Simulation summary

formula  symmetry  system  method  remark  result  measured
VMoF6  R-3  -  HISS  -  largest spin moment on one atom 2.038 μB  -
LiFeBr4  I-4  -  r²SCAN0  -  largest spin moment on one atom 4.100 μB  -
monoclinic NiC2N2SeS  No. 8  -  r²SCAN+rVV10  -  largest spin moment on one atom 1.465 μB  -
monoclinic Gd3RbK2S6  No. 12  -  DFT (LDA)  -  largest spin moment on one atom 6.910 μB  -
MnBeZn2O4  I-42m  -2.4% uniaxial strain along [110], other dimensions held  DFT-PBEsol  -  largest spin moment on one atom 3.986 μB; energy relative to the unstrained cell 4.551 meV/atom; uniaxial stress, positive in tension -5.806 GPa  -
BaRhAsO6  P312  -  DFT (LDA)  -  largest spin moment on one atom 0.990 μB  -
rhombohedral KCe2FeO6  No. 148  -  DFT-HSE06  doubtful: the run may have ended in a false, metastable or unconverged electronic or spin state  largest spin moment on one atom 1.051 μB  -
tetragonal LiCo2GaS4  No. 121  -  mBJ  -  largest spin moment on one atom 2.566 μB  -
trigonal Ge2NiF6  No. 147  -  MS1  -  largest spin moment on one atom 1.781 μB  -
triclinic MnCr2Se4  No. 2  -  DFT-PBEsol  -  largest spin moment on one atom 3.874 μB  -
cubic BaSrCrTaO6  No. 216  pressurized to 4 GPa  mBJ  not the ground state  largest spin moment on one atom 2.694 μB  -
Nd2O3  C2/m  -  DFT-r2SCAN  -  largest spin moment on one atom 2.885 μB  Nd2O3 (P-3m1): ordered moment 1.87 μB (for Nd, give or take 0.1, at 0.28 K, by neutron diffraction, on a polycrystal)
trigonal Li3CeBi2  No. 164  -1.5% equibiaxial strain in (10-10)  DFT-r2SCAN  -  largest spin moment on one atom 1.050 μB; energy relative to the unstrained cell 2.996 meV/atom; mean in-plane stress, positive in tension -1.354 GPa  -
tetragonal Rb2MnI4  No. 139  -  HISS  -  largest spin moment on one atom 4.713 μB  -
monoclinic Sr3FeCu2O6  No. 12  -  DFT-HSE06  -  largest spin moment on one atom 2.744 μB  -
cubic Sr2ZrMnO6  No. 225  -  SCAN  not the ground state  largest spin moment on one atom 2.661 μB  -